Within r2SCAN meta-GGA, monoclinic Hf3Zr2C5 (C2/m) is found to have a V/N of 12.7 Å^3/atom.
Within PBEsol+SOC, trigonal NbMo2 (P-3m1) (ε_biax = +1.2% in the (0001) plane) is found to have a density of electronic states g(E) within roughly 0.2 eV on either side of the Fermi level of 0.559 states/eV per atom.
Within optB88-vdW, hexagonal MoHfS4 (P-6m2) (remark: doubtful) is found to have a density of electronic states g(E) within roughly 0.2 eV on either side of the Fermi level of 0.137 states/eV per atom.
rhombohedral MgZnSe2 (R3m) (ε_biax = +1.5% in the (0001) plane) was studied in HSE06@PBE, where its theoretical minimum direct band gap equals 2.597 eV.
Within PET-OMat-S (machine-learned potential), Ni3Cd3Te4 (Pm) (remark: without LO-TO splitting) is found to have a maximum zone-center phonon frequency (no LO-TO splitting) of 230 cm-1.
SbFeO3 (R3c) was studied in LDA+U, where its largest local spin magnetic moment μ_spin equals 4.219 μB.
SnGeSeTe (R3m) (+1% uniaxial strain along [0001]) was studied in DFT-LDA, where its lowest Γ-point phonon frequency excluding acoustic modes (imaginary reported as negative) equals 72.15 cm-1.
Within DFT (PBE), a nanosheet of Bi2Se2Te (ε_biax = -2% in plane) is found to have a lowest Γ-point phonon frequency excluding acoustic modes (imaginary reported as negative) of 39.35 cm-1.
Within GW (G0W0 from PBE), orthorhombic AlBN2 (Pmc21) is found to have a theoretical minimum direct band gap of 6.218 eV.
Within DFT-LDA, Pb4SSeTe2 (C2/m) (-0.75% uniaxial strain along [100]) (remark: doubtful) is found to have a harmonic mean of the directional hole effective masses of 0.093 m0.
Within SevenNet-0 (machine-learned potential), orthorhombic NaAgH2O2 (Pma2) (remark: doubtful: it relaxed to a cell whose proportions differ from the given one's by over 8%) is found to have a formation energy of -0.95 eV per atom.
Within rSCAN, trigonal In6NP3Sb2 (P3m1) (-1.6% [1-100] uniaxial strain) (remark: doubtful: the k-mesh, or the interpolation on it, may be too coarse) is found to have a density of electronic states g(E) within roughly 0.4 eV on either side of the Fermi level of 0.074 states/eV per atom.
Within DFT-LDA, cubic Mn3Si (Pm-3m) is found to have a theoretical Eg of 0.00 eV. In experiments on Mn3Si (Fm-3m), the band gap is 0 eV (a metal, no gap).
B1-MoN (Fm-3m) was studied in DFT (PBEsol), where its density equals 9.217 g/cc, its avg. NN distance rNN equals 2.148 Å, its a-axis length equals 4.295 Å and its min. NN distance for Mo equals 2.148 Å. Experiment gives MoN (B1 (rock-salt), Fm-3m) a = 4.21 Å (polycrystalline sputtered film, stoichiometric, X-ray diffraction). Experiment gives MoN (hexagonal) a density of 9.18 g/cm³ (theoretical density).
Within AM05, tetragonal LaBiAl2O6 (P4/nbm) (remark: doubtful: it includes the strain energy of another functional's geometry) is found to have a formation energy of -2.74 eV per atom.
Within DFT (PBEsol), rhombohedral Ti4HfCN4 (R3m) (ε_biax = -2.25% in the (0001) plane) is found to have a density of electronic states g(E) within roughly 0.2 eV on either side of the Fermi level of 0.328 states/eV per atom.
Within DFT (PBE), tetragonal AgInV2O6 (P4/mmm) (at 4 GPa) (remark: doubtful) is found to have a total magnetic moment per atom of 0.06 μ_B/atom.
cubic Au (Im-3m) was studied in PET-OMat-S (machine-learned potential), where its elastic modulus C11 equals 139.2 GPa, its elastic modulus C12 equals 140.6 GPa and its elastic modulus C44 equals 44.52 GPa.
rhombohedral SnGeSe2 (R-3m) (ε_biax = -1.5% in the (11-20) plane) was studied in PET-OMat-S (machine-learned potential), where its ΔE vs. the undeformed cell equals 3.229 meV per atom and its average in-plane stress (tensile positive) equals -1.403 GPa.
Within revTPSS, cubic AgCu2Sn (F-43m) is found to have a density of electronic states g(E) within roughly 0.2 eV on either side of the Fermi level of 0.218 states/eV per atom and an avg. Fermi velocity vF of 12.33 10⁵ m/s.
Within r2SCAN meta-GGA, Sn3GeO4 (Cm) (at 3 GPa) is found to have a theoretical Eg of 1.51 eV.
Within PET-MAD-S 1.6 (machine-learned potential), hexagonal TaGe2 (P6222) (-4.5% (10-10) biaxial strain, out-of-plane dimension fixed) is found to have a ΔE vs. the undeformed cell of 90.34 meV per atom and an average in-plane stress (tensile positive) of -23.32 GPa.
Within DFT (PBEsol), tetragonal SrCoTeO2 (P4/mmm) is found to have a total magnetic moment per atom of 0.00 μ_B/atom.
tetragonal Co2ZnSn (P4/mmm) (collinear AFM, moments changing sign from one (110) plane to the next) was studied in DFT (PBEsol), where its total magnetic moment per atom equals 0.00 μ_B/atom.
CoNiCuAl3 (Cmcm) was studied in r2SCAN+rVV10, where its theoretical Eg equals 0.00 eV.
Within WC, rhombohedral ScGa2AlO6 (R3) (remark: doubtful) is found to have a harmonic mean of the directional hole effective masses of 2.313 m0.
Within DFT (PBEsol), trigonal InAl2As3 (P3m1) is found to have a V/N of 24.6 Å^3/atom.
cubic NiCu2Al (F-43m) was studied in DFT (PBE), where its density of electronic states g(E) within roughly 0.2 eV on either side of the Fermi level equals 0.399 states/eV per atom and its avg. Fermi velocity vF equals 8.103 10⁵ m/s.
rhombohedral LiAuTa2O6 (R3) was studied in r2SCAN meta-GGA, where its electron band mass equals 1.34 m0.
Within AM05, trigonal MgZn2O3 (P3m1) is found to have a theoretical Eg of 1.26 eV. Experimentally, MgZn2O3 (alloy, P63mc) has a band gap of 3.99 eV (film, optical transmission).
Within PBE+D3(BJ), hexagonal WMoO4 (P-6m2) is found to have an elastic modulus C33 of 59.00 GPa, an elastic modulus C44 of 10.69 GPa and a harmonic mean of the directional hole effective masses of 0.494 m0.
Within DFT (PBEsol), μ-Nb7Co6 is found to have a formation energy of -0.23 eV per atom.